{"formula": "monoclinic Ga7PAs6", "sg": "#8", "xc": "optPBE-vdW", "calculated max. energy gap near E_F [eV]": 0.566, "calculated gap between the highest occupied and lowest unoccupied levels [eV]": 0.566}
{"formula": "rhombohedral CdZn3S2Te2", "sg": "#160", "xc": "DFT-HSE06", "calculated max. energy gap near E_F [eV]": 0.699, "calculated gap between the highest occupied and lowest unoccupied levels [eV]": 0.699}
{"formula": "rhombohedral KTlPb2Br6", "sg": "#146", "case": "antimony on the lead site (Sb_{Pb}) (site 1 of 2), 1 out of 6", "xc": "DFT-r2SCAN", "calculated max. energy gap near E_F [eV]": 1.841, "calculated gap between the highest occupied and lowest unoccupied levels [eV]": 0.000}
{"formula": "orthorhombic CaF2", "sg": "#62", "case": "rhodium on the calcium site (Rh_{Ca}), 1 out of 8", "xc": "DFT (LDA)", "remark": "doubtful", "calculated max. energy gap near E_F [eV]": 2.639, "experiment": "undoped CaF2 (Fm-3m): band gap 12.0 eV"}
{"formula": "tetragonal Cu2CdSiS4", "sg": "#121", "case": "mercury on the cadmium site (Hg_{Cd}), 1 out of 5", "xc": "DFT-HSE06", "calculated max. energy gap near E_F [eV]": 2.121, "calculated gap between the highest occupied and lowest unoccupied levels [eV]": 2.121, "experiment": "undoped Cu2CdSiS4 (wurtz-stannite, Pmn21): band gap 2.45 eV (300 K, indirect)"}
{"formula": "rhombohedral Bi2Se3", "sg": "R-3m", "case": "C substituting for Se (3-fold site), 16.7% C", "xc": "rVV10", "calculated max. energy gap near E_F [eV]": 0.243, "calculated gap between the highest occupied and lowest unoccupied levels [eV]": 0.000, "experiment": "undoped Bi2Se3 (quintuple-layer structure, R-3m): band gap 0.3 eV (ARPES)"}
{"formula": "monoclinic ScVO4", "sg": "#15", "xc": "B1WC", "calculated max. energy gap near E_F [eV]": 3.945, "calculated gap between the highest occupied and lowest unoccupied levels [eV]": 3.945, "experiment": "ScVO4 (I41/amd): optical gap 3.49 eV (77 K, lowest band of the luminescence excitation spectrum)"}
{"formula": "tetragonal CdZnI4", "sg": "#115", "case": "tellurium on the iodine site (Te_{I}) (next to 2 Cd), 1 out of 16", "xc": "r²SCAN+rVV10", "calculated max. energy gap near E_F [eV]": 1.536, "calculated gap between the highest occupied and lowest unoccupied levels [eV]": 0.514}
{"formula": "rhombohedral BiFeO3", "xc": "HSEsol", "calculated max. energy gap near E_F [eV]": 3.448, "calculated gap between the highest occupied and lowest unoccupied levels [eV]": 3.448, "maximum site-projected spin moment [μ_B]": 4.037, "experiment": "ordered moment 4.11 μB (rhombohedrally distorted perovskite, single crystal, for Fe)"}
{"formula": "trigonal Se", "case": "magnesium substitutional (Mg_{Se}), 5.56% Mg substitution", "xc": "vdW-DF-cx", "calculated max. energy gap near E_F [eV]": 0.419, "calculated gap between the highest occupied and lowest unoccupied levels [eV]": 0.419, "experiment": "undoped Se (P3121): band gap 1.8 eV (298 K)"}
{"formula": "2H-InAs", "case": "aluminum on the indium site (Al_{In}), 12.5% Al substitution", "xc": "TASK", "calculated max. energy gap near E_F [eV]": 0.962, "calculated gap between the highest occupied and lowest unoccupied levels [eV]": 0.962, "experiment": "InAs (wurtzite, P63mc): band gap 0.48 eV (nanostructure, 10 K, polarized photocurrent spectroscopy)"}
{"formula": "rhombohedral NaBa3TaO6", "sg": "#167", "case": "antimony on the tantalum site (Sb_{Ta}), 1 out of 4", "xc": "DD-PBE0", "calculated max. energy gap near E_F [eV]": 5.844, "calculated gap between the highest occupied and lowest unoccupied levels [eV]": 5.844}